[MACE-MPA-0+D3(BJ) (machine-learned potential)] GaAl2BN4 in Amm2, orthorhombic: lowest optical phonon at the zone centre (negative if imaginary) = -172.1 cm⁻¹
[WC] Ba2ZrSnO6 in P4/mmm, tetragonal: hole mass (harmonic mean over directions) = 1.374 m_e
[DFT (r2SCAN)] Ga3P2As in Imm2, orthorhombic, using the In3P2As cell parameters (remark: doubtful): shear modulus (Hill average) = 34.43 GPa, Young's modulus (Hill average) = 64.32 GPa, Poisson's ratio (Hill average) = -0.066, longitudinal speed of sound in a polycrystal = 4.247 km/s, transverse speed of sound in a polycrystal = 3.094 km/s, elastic Debye temperature = 332.9 K
[DFT (r2SCAN)] In in Im-3m, cubic: density = 7.125 g/cm³, mean distance to the nearest neighbour = 3.264 Å, lattice constant a = 3.768 Å, mean distance from the In site to its 8 nearest neighbours = 3.264 Å [experimental value: In (phase not stated): density = 7.28 g/cm³ (4.2 K)]
[DFT (r2SCAN)] PrHg2 in P6/mmm, hexagonal (remark: not the ground state): volume = 25.9 Å³/atom
[DFT-PBE] ilmenite-type MnSnO3 in R-3, -1.5% biaxial strain in the (0001) plane: magnetic moment = 0.00 μB/atom
[SevenNet-0 (machine-learned potential)] Cs3CoBr5 in I4/mcm, -1% biaxial strain in the (001) plane: energy relative to the unstrained cell = 0.331 meV/atom, mean in-plane stress, positive in tension = -0.125 GPa
[DFT-PBE] ZrHf3O8 in C222, orthorhombic: bulk modulus = 182 GPa
[DFT-PBEsol] wurtzite GaN in P63mc, at 10 GPa: bulk modulus = 231 GPa [experimental value: GaN (hexagonal, P63mc) at ambient pressure: bulk modulus = 194 GPa (Voigt average of measured single-crystal stiffnesses)]
[DFT-PBEsol] Sc2OSeTe in Cm, monoclinic (remark: doubtful: the cells may differ in a second way, such as a distortion that only some of them made, so their differences needn't come from the stated change): volume = 19.8 Å³/atom
[DFT (r2SCAN)] InGaAsSb in R3m (remark: doubtful: it includes the strain energy of another functional's geometry): formation energy = -0.23 eV/atom
[HSE06@PBE] Li4Cl3Br in Cmmm, orthorhombic, under uniaxial strain of -1% in the [100] direction: theoretical band gap = 6.62 eV
[PET-OMat-S+D3(BJ) (machine-learned potential)] rutile GeO2 in P42/mnm, +2% uniaxial strain along [001], other dimensions held: energy relative to the unstrained cell = 5.757 meV/atom, uniaxial stress, positive in tension = 9.349 GPa
[PET-OMAD-S (machine-learned potential)] In2Ga2Sb3P in R3m, rhombohedral, under uniaxial strain of +1.5% in the [11-20] direction: energy relative to the unstrained cell = 1.261 meV/atom, uniaxial stress, positive in tension = 0.931 GPa
[DFT-PBEsol] V4Ni4GeSi3 in Pm, monoclinic: volume = 12.1 Å³/atom
[DFT-PBEsol] TaW in Cmmm, orthorhombic: volume = 16.5 Å³/atom
[optB88-vdW] CdZnSe2 in P-3m1, trigonal, using the CdZnTe2 cell parameters: electron effective mass = 0.15 m_e
[DFT-PBEsol] InSb-I: volume = 34.5 Å³/atom [experimental value: volume = 33.98 Å³/atom (diffraction)]
[DFT-PBEsol] Hf3Zr2O10 in R-3m, at 12 GPa: volume = 10.2 Å³/atom
[DFT-PBE] VNiSi in F-43m: magnetic moment = 0.31 μB/atom
[DFT-PBEsol] HfCo5NiGe6 in Cmm2, orthorhombic, at p = 10 GPa: volume = 12.2 Å³/atom
[DFT-PBE] NiRhZnSi in F-43m, cubic, at p = 6 GPa (remark: without LO-TO splitting): highest zone-center phonon = 281 cm-1
[DFT-PBE] V2W3 in C2/m, monoclinic, under uniaxial strain of +3.6% in the [001] direction: density of states within about 0.2 eV of the Fermi level = 0.589 states/eV per atom
[DFT-PBEsol] cubic perovskite CsCdF3, +2% equibiaxial strain in (111): electron effective mass = 0.40 m_e